{"compound": "(011)-oriented W₂Mo₂C₃ surface", "space_group": "Pmn2₁, No. 31", "method": "r2SCAN", "surface energy γ [J m⁻²]": 3.18}
{"compound": "BaAg₂TiS₄", "space_group": "I222, No. 23", "method": "r2SCAN", "calculated electronic band gap [eV]": 0.59}
{"compound": "Ta₅C₄N", "space_group": "I4/m, No. 87", "system": "hydrogen interstitial defect", "method": "r2SCAN", "single-atom hydrogen binding energy in the host [eV]": -2.28, "ΔV_rel(H_i) [Å³]": 3.6, "change in total cell magnetisation on addition of one hydrogen atom [μ_B]": 0.00}
{"compound": "Lu₃TaO₇", "space_group": "C222₁, No. 20", "method": "HSE06", "calculated minimum direct band gap [eV]": 5.20, "calculated fundamental gap including spin–orbit effects [eV]": 5.00}
{"compound": "Ta₃C₂", "space_group": "R3m, No. 160", "method": "r2SCAN", "magnetic moment [μ_B/atom]": 0.00}
{"compound": "Sr2FeHfO6", "space_group": "C2/m", "method": "HSE06", "calculated electronic band gap [eV]": 0.47}
{"compound": "YPdIn2", "space_group": "Cmcm", "system": "(130) surface", "method": "r2SCAN", "surface energy γ [J m⁻²]": 1.05}
{"compound": "VCo3Si4", "space_group": "R3", "method": "r2SCAN", "density [g/cc]": 6.18, "energy above the convex hull of competing phases [meV per atom]": 135, "energy of cohesion [eV/atom]": 5.05, "density of states at the Fermi level [per eV per atom]": 0.17}
{"compound": "Fe", "space_group": "P2/m", "experimental value": "Fe (Im-3m): saturation moment per atom 2.22 μB (magnetization)", "method": "r2SCAN", "magnetic moment [μ_B/atom]": 2.68}
{"compound": "CrTiN₂", "space_group": "I4₁/amd, No. 141", "method": "r2SCAN", "magnetic moment [μ_B/atom]": 0.56}
{"compound": "HfCl2", "space_group": "P63/mmc", "method": "r2SCAN+D4", "ΔHf [eV/atom]": -1.85}
{"compound": "KCoO₂", "space_group": "P4/nmm, No. 129", "method": "r2SCAN+U, with faces that a learned potential relaxed and DFT didn't", "formation energy of a 5 nm nanoparticle from MLIP-relaxed slabs (no DFT relaxation) [eV/atom]": -1.368}